Calculated properties

| Formula | Space group | Case | Method | Remark | Result | observed |
|---|---|---|---|---|---|---|
| ZrTaSi | Ima2 | - | MACE-MPA-0 (machine-learned potential) | - | lowest optical phonon frequency at Γ (imaginary shown as negative) 69.41 cm^-1 | - |
| B1 HfN | - | at 4.5 GPa | DFT-LDA | - | density of states N(E) averaged over approximately EF ± 0.2 eV 0.287 states/eV per atom; mean Fermi speed 11.45 10⁵ m/s; free-carrier plasma energy averaged over all directions 9.605 eV; direction-averaged resistivity scaling figure of merit (ρ0λ) 6.335 10⁻¹⁶ Ω m² | HfN (Fm-3m): plasma energy 8.01 eV (film, 295 K, Drude-Lorentz fit to published optical spectra) |
| FeBi2Se4 | - | sheet | DFT-LDA | - | magnetic moment per atom 0.56 μ_B/atom | - |
| BiPb2ScO6 | No. 225 | - | GGA-PBEsol | - | calculated density 9.022 g cm⁻³; mean NN distance 2.231 Å; lattice constant a 8.256 Å; ⟨d⟩ from the Bi site to its 6 NNs 2.071 Å | - |
| InGaO3 | Cm | -1.2% uniaxial strain along [010] | PBE+D3 | - | computed direct band gap 1.180 eV | unstrained InGaO3 (β-Ga2O3 type, C2/m): band gap 3.3 eV (approximate) |
| TiZnO3 | No. 33 | ε_biax = +1.5% in the (001) plane | rigid-ion Morse (force field) | doubtful | lowest optical phonon frequency at Γ (imaginary shown as negative) 56.83 cm^-1 | - |
| Ag2H2OTe | No. 6 | - | GGA-PBEsol | - | mean first-shell distance at the Te site 1.737 Å | - |
| SnTiSr2O6 | No. 87 | uniaxial strain ∥ [110]: +1% | vdW-DF-C09 | - | E_strained − E_unstrained 0.995 meV atom⁻¹; tension-positive uniaxial stress 2.486 GPa | - |
| VTiGe2 | No. 47 | at 3 GPa | GGA-PBEsol | - | lattice constant a 3.479 Å; length of lattice vector b 3.734 Å; c 4.455 Å; calculated density 7.004 g cm⁻³; mean NN distance 2.552 Å; min. Ge–1NN distance 2.552 Å | - |
| CuAu2Ge3 | No. 164 | at the lattice parameters of Au2CuSn3 | GGA-PBE | - | computed band gap 0.00 eV | - |
| AlYLa2O6 | No. 156 | - | AM05 | - | mh* (harmonic average over directions) 4.018 m0 | - |
| MoSeTe | P-3m1 | -1.2% biaxial strain in the (0001) plane | rev-vdW-DF2 | - | cell volume per atom 22.5 Å^3/atom | - |
| GdBa | No. 221 | ε_biax = -1% in the (001) plane | r²SCAN | - | mean Fermi speed 3.919 10⁵ m/s; largest atomic spin magnetic moment 7.052 μ_B | - |
| ZrW2S6 | No. 156 | under biaxial strain of -1.5% in the (0001) plane, other dimensions fixed | PBE+D3(BJ) | - | computed band gap 0.00 eV | - |
| Al2Ba3Si2 | No. 71 | ε_biax = +1% in the (001) plane | DFT-LDA | - | density of states N(E) averaged over approximately EF ± 0.2 eV 0.468 states/eV per atom | - |
| NiYO3 | No. 167 | - | GGA-PBEsol | - | calculated density 6.394 g cm⁻³; mean NN distance 1.972 Å; lattice constant a 5.358 Å; c 12.26 Å; ⟨d⟩ from the Y site to its 6 NNs 2.414 Å | - |
| Nb2Ti2CN3 | No. 47 | uniaxial strain ∥ [010]: -1% | GGA-PBEsol | - | cell volume per atom 10.0 Å^3/atom | - |
| Ni2KPBr | No. 107 | at 3 GPa | TPSS | - | computed band gap 0.00 eV | - |
| BiAl2Se4 | No. 126 | - | DFT-LDA | - | mh* (harmonic average over directions) 0.727 m0 | - |
| InKCs2I6 | No. 225 | ε_biax = -2.4% in the (001) plane | r²SCAN | - | calculated density 4.179 g cm⁻³; mean NN distance 3.213 Å; min. K–1NN distance 3.227 Å; longest center-to-vertex distance in the K coordination polyhedron 3.355 Å; perpendicular strain ε⊥ along the (001) normal 0.936 % | - |
| ZnPbSe2 | - | 2D form, +1.5% equibiaxial in-plane strain | GLLB-SC | - | computed direct band gap 1.744 eV | - |
| SnHg2Se2Te | No. 44 | - | GGA-PBEsol | - | cell volume per atom 25.3 Å^3/atom | - |
| ZrSi2Nb2N5 | R3m | - | PET-OMAD-S (machine-learned potential) | - | elastic tensor component C11 395.8 GPa; elastic tensor component C12 216.0 GPa; elastic tensor component C13 153.9 GPa; elastic tensor component C33 372.6 GPa; elastic tensor component C44 -319.5 GPa | - |
| cristobalite-type BAsO4 | No. 82 | under biaxial strain of +3% in the (001) plane, other dimensions fixed | HSE06@PBE | - | computed direct band gap 6.676 eV | - |